DFT results

Task: estimate the r2SCAN result for orthorhombic perovskite barium cerate(101) (space group #62).
Answer: surface energy 0.8 J/m2

Q: What does r2SCAN give for Ta3B (space group #59)?
A: The density is 15.66 g/cm³, the energy above competing phases is 21 meV/atom, the cohesive energy is 7.96 eV/atom and the states at Fermi level is 0.64 per eV per atom.

Task: estimate the r2SCAN result for Pd5C3Bi (space group #5).
Answer: formation energy -0.1 eV/atom

Q: What does HSE06 with spin-orbit coupling give for α-NaFeO2-type HfSrN2?
A: The calculated band gap is 1.1 eV.

Task: estimate the PBEsol result for Mn3N (space group #187) (remark: the magnetic order is undecided).
Answer: largest atomic moment 0.91 μB, magnetisation 0.00 T, size of the spin polarisation at Fermi level 0.00 % and lead of parallel spins over the best other order -2 meV per magnetic atom

Q: What does r2SCAN+rVV10 give for VSnPt2Se6 (space group #2)?
A: The volume is 21 Å³/atom.

Task: estimate the r2SCAN result for La3MoO6 (space group P-1).
Answer: calculated least direct gap 1.41 eV

Task: estimate the r2SCAN+U result for VPtO2 (space group #12).
Answer: largest atomic moment 1.47 μB, magnetisation 0.00 T, size of the spin polarisation at Fermi level 0.00 % and lead of parallel spins over the best other order -67 meV per magnetic atom

Q: What does r2SCAN give for TiNaSe2 (space group #166)?
A: The formation energy is -1.4 eV/atom.

Q: What does r2SCAN give for ZrSi3 (space group #63)?
A: The density is 4.19 g/cm³, the energy above competing phases is 47 meV/atom, the cohesive energy is 5.37 eV/atom and the states at Fermi level is 0.19 per eV per atom.

Task: estimate the r2SCAN result for Ti2Ba2Te5 (space group #19).
Answer: formation energy -1.4 eV/atom

Task: estimate the r2SCAN+rVV10 result for TiO4C (space group #43).
Answer: net magnetic moment 0.0 μB/atom

Q: What does r2SCAN+rVV10 give for WNb6Ti2HfSe16 (space group #187)?
A: The density is 6.99 g/cm³, the energy above competing phases is 45 meV/atom, the cohesive energy is 5.27 eV/atom and the states at Fermi level is 0.21 per eV per atom.

Q: What does r2SCAN give for VNb5S8 (space group #55)?
A: The shear modulus is 79 GPa and the Young's modulus is 191 GPa.

Q: What does r2SCAN+rVV10 give for Be3Sb2P4 (space group #119)?
A: The volume is 19 Å³/atom.

Task: estimate the HSE06 fit to orders result for low-temperature trivanadium pentoxide (transition: Curie).
Answer: Curie-Weiss temperature by the fit to orders in HSE06 60 K
Measurements on it find a Curie-Weiss temperature of -97 K (magnetic susceptibility).

Q: What does r2SCAN give for ReMgN3 (space group #69)?
A: The formation energy is -0.2 eV/atom.

Q: What does r2SCAN give for CoY4Si2 (space group #147)?
A: The volume is 23 Å³/atom.

Q: What does PBEsol+DMFT at 600 K, paramagnetic give for lithium manganate (LiMn2O4) (space group #74) (double counting: following, bands: pbesol, kelvin: 600)?
A: The gap of the paramagnet by DMFT is 1.4 eV, the paramagnet's largest lasting local moment along one axis by DMFT is 3.90 μB and the largest instantaneous local moment along one axis by DMFT is 3.98 μB.
In experiments on LiMn2O4 (Fd-3m), the band gap is 1.2 eV.

Task: estimate the r2SCAN+rVV10 result for GaZnSe2 (space group #58).
Answer: volume 24 Å³/atom

Task: estimate the r2SCAN result for MnZnCuCaSe4 (space group #156).
Answer: energy above competing phases 52 meV/atom and states at Fermi level 0.12 per eV per atom

Q: What does r2SCAN give for Al5Fe2Ge3 (space group #38)?
A: The net magnetic moment is 0.0 μB/atom.

Q: What does the learned potential PET-MAD, at its own relaxed structure and not DFT's give for PdBi2O4 (space group #61)?
A: The volume in a learned potential, at its own relaxed structure is 15.07 Å³ per atom, the formation energy in a learned potential, at its own relaxed structures is -1.089 eV per atom and the energy above rivals in a learned potential, at its own relaxed structures is -1 meV per atom.
Measurements on PdBi2O4 (I4cm) find a volume of 15.69 Å³/atom (diffraction).

Q: What does r2SCAN give for K2CuMn2S4H (space group #8)?
A: The shear modulus is 11 GPa and the Young's modulus is 29 GPa.

Q: What does r2SCAN+U give for Rh2O3(II)-type iron sesquioxide?
A: The bulk modulus is 215 GPa.
In the lab, Fe2O3 (corundum type (alpha), R-3c) shows a bulk modulus of 207 GPa (single crystal, single-crystal XRD compression).

Task: estimate the r2SCAN+U result for NiCr2O4 (space group Imma).
Answer: bulk modulus 192 GPa
Measurements on NiCr2O4 (I41/amd) find a bulk modulus of 183 GPa (powder, 300 K, synchrotron XRD in helium-loaded diamond-anvil cell).

Task: estimate the HSE06 result for Cu3Na2O4 (space group #12).
Answer: largest atomic moment 0.69 μB, magnetisation 0.00 T and lead of parallel spins over the best other order -14 meV per magnetic atom

Q: What does r2SCAN+rVV10 give for Be6SiP2S (space group P-4m2)?
A: The shear modulus is 79 GPa and the Young's modulus is 186 GPa.

Task: estimate the r2SCAN+rVV10 result for SnCu3O4 (space group #58).
Answer: volume 12 Å³/atom

Q: What does PBEsol+DMFT at 600 K with a fixed double counting, paramagnetic give for In2CoSc (space group #225) (double counting: fixed, bands: pbesol, kelvin: 600)?
A: The paramagnet's gap by DMFT is 0.0 eV, the mass enhancement by DMFT is 1.69, the electronic heat capacity coefficient γ by DMFT, per formula unit is 11.1 mJ/(mol K²), the paramagnet's largest lasting local moment along one axis by DMFT is 0.46 μB and the largest instantaneous local moment along one axis by DMFT is 1.52 μB.

Q: What does r2SCAN+rVV10 give for Al2BiO5 (space group #58)?
A: The calculated least direct gap is 0.68 eV.

Task: estimate the r2SCAN result for Ir5Ru2Re (space group #123).
Answer: volume 14 Å³/atom